Simulation summary

HSE06 gives Mn3Sn (P6_3/mmc) a calculated bandgap of 0.00 eV. HSE12 gives Mg4Pd5Cu (P4/mmm) a calculated bandgap of 0.00 eV. HSE06 predicts that the (11-20) face of MgZnGa (P-6m2) (13.0 Å film) has a calculated bandgap of 0.00 eV. HSE06 gives HfNb2TiO8 (Imm2) a calculated bandgap of 0.00 eV. r2SCAN gives a (10-10)-oriented film of Sc3NiAl3Si2 (about 11 Å thick (on the ordered crystal's own axes), with Mg for the outermost Sc) a calculated bandgap of 0.00 eV. HSE06 predicts that the (010) face of Hf2CoAu (P2_1/m) (6.2 Å film) has a calculated bandgap of 0.00 eV. PBEsol gives CoNi2Zn (P4/mmm) a calculated bandgap of 0.00 eV. r2SCAN gives the (100) face of Ni3Al2 (Fdd2) (6.3 Å film) a calculated bandgap of 0.00 eV. HSE06 gives a free-standing 2D crystal of germanium(II) sulfide (GeS) (P3m1) (2 layers) a calculated bandgap of 1.90 eV. Experiment gives GeS (Pnma) a band gap of 1.6 eV (nanostructure, 60 layers, absorption edge). HSE12 gives V2Sn (I4/mmm) a calculated bandgap of 0.00 eV. HSE06 gives the (100) surface of Rh2InP (Pmmn) (3.5 Å film) a calculated bandgap of 0.00 eV. PBEsol gives the (100) face of K2TlBr3 (Immm) (9.3 Å film) a calculated bandgap of 3.37 eV.